When NiPtCoFe (Pmmm) is calculated with DFT (PBE), the volume is 12.5 Å³/atom.
We ran DFT (r2SCAN) on α-PbCsBr3 and found that its volume is 41.4 Å³/atom. In experiments on PbCsBr3 (Pm-3m), the volume is 40.45 Å³/atom (diffraction).
We ran DFT (PBE) on MnSrO3 (P63/mmc) and found that its volume is 12.8 Å³/atom.
When HfSi2C3 (P63mc) is calculated with TPSS, the volume is 12.2 Å³/atom.
When Ca4AsPO (P4/mmm) (superlattice, 2/2 stacking) is calculated with DFT (PBEsol), the volume is 21.7 Å³/atom.
We ran DFT (r2SCAN) on AgCuNiIn (P4/mmm) (1 + 1 superlattice) and found that its volume is 14.8 Å³/atom.
We ran vdW-DF-cx on TiTaZr2Si4 (Pm) (superlattice, 1/1 stacking) and found that its volume is 16.2 Å³/atom.
When Ni2Pd2Pt2CoFe (Pmmm) (superlattice, 1/1 stacking) is calculated with DFT (PBE), the volume is 13.5 Å³/atom.
When Mg4S2TeSe (R3m) (1 + 1 superlattice) is calculated with SevenNet-0 (machine-learned potential), the volume is 26.7 Å³/atom.
When Ni2BC (Pmma) (superlattice, 1/1 stacking) is calculated with MACE-MPA-0 (machine-learned potential), the volume is 7.8 Å³/atom.
When ZnCd2MgTe4 (Cm) is calculated with DFT (PBE), the volume is 34.1 Å³/atom.
We ran PET-OMAD-S (machine-learned potential) on SnIn3Pd2Au2 (Pmm2) and found that its volume is 19.2 Å³/atom.
When Sn2S3Te (C2) is calculated with DFT (PBE), the volume is 33.8 Å³/atom.
When Zn3CdSeSTe2 (P3m1) (superlattice, 1/1 stacking) is calculated with DFT (LDA), the volume is 24.8 Å³/atom.
We ran PET-MAD-S 1.6 (machine-learned potential) on Ga3Al3P2As2Sb2 (Pm) (superlattice, 1/1 stacking) and found that its volume is 23.9 Å³/atom.
We ran DFT (PBE) on Cd2Pb2SSeTe2 (Pm) (1 + 1 superlattice) and found that its volume is 32.7 Å³/atom.
When WMoS2Te2 (P3m1) (superlattice, 1/1 stacking) is calculated with rev-vdW-DF2, the volume is 21.6 Å³/atom.
We ran PBE+D3(BJ) on ZrHfSeTe3 (P3m1) (superlattice, 1/1 stacking) and found that its volume is 27.4 Å³/atom.
We ran MACE-MPA-0 (machine-learned potential) on Sb2FeGaO6 (R3) (remark: not the ground state) and found that its volume is 13.5 Å³/atom.
When ZnSiO3 (C2/m) is calculated with SevenNet-l3i5 (machine-learned potential), the volume is 9.8 Å³/atom. Experimentally, ZnSiO3 (C2/c) has a volume of 11.05 Å³/atom (diffraction).
We ran MACE-MPA-0 (machine-learned potential) on ScAu3 (P63/mmc) and found that its volume is 18.4 Å³/atom.
We ran DFT (PBEsol) on PtCu (P4/mmm) (superlattice, 1/1 stacking) and found that its volume is 13.2 Å³/atom.
We ran MACE-MPA-0 (machine-learned potential) on Al2AsP (P3m1) (superlattice, 1/1 stacking) and found that its volume is 22.1 Å³/atom.
When Au4Na2KCs (Pmmm) (superlattice, 1/1 stacking) is calculated with DFT (PBE), the volume is 28.9 Å³/atom.
We ran DFT (r2SCAN) on In2MgZnSi2N6 (P1) (1 + 1 superlattice) and found that its volume is 12.0 Å³/atom.
We ran MACE-MPA-0 (machine-learned potential) on otavite (CdCO3) (R-3c) and found that its volume is 12.0 Å³/atom. In the lab, it shows a volume of 11.39 Å³/atom (diffraction).
We ran DFT (PBE) on Au6ScMg (P-3m1) (superlattice, 2/2 stacking) and found that its volume is 18.1 Å³/atom.
When BAlSbAs (Pc) (superlattice, 2/2 stacking) is calculated with DFT (PBEsol), the volume is 20.4 Å³/atom.
We ran PET-MAD-S 1.6 (machine-learned potential) on InGaAsBi (Pmm2) and found that its volume is 30.1 Å³/atom.
When GaAlPAs (Pmm2) (superlattice, 3/3 stacking) is calculated with DFT (PBEsol), the volume is 21.5 Å³/atom.
We ran MACE-MPA-0 (machine-learned potential) on NiPdSiGe (Pm) (superlattice, 1/1 stacking) and found that its volume is 14.3 Å³/atom.
When Zr3Nb3Hg2 (R-3) (2 + 2 superlattice) is calculated with SevenNet-0 (machine-learned potential), the volume is 20.4 Å³/atom.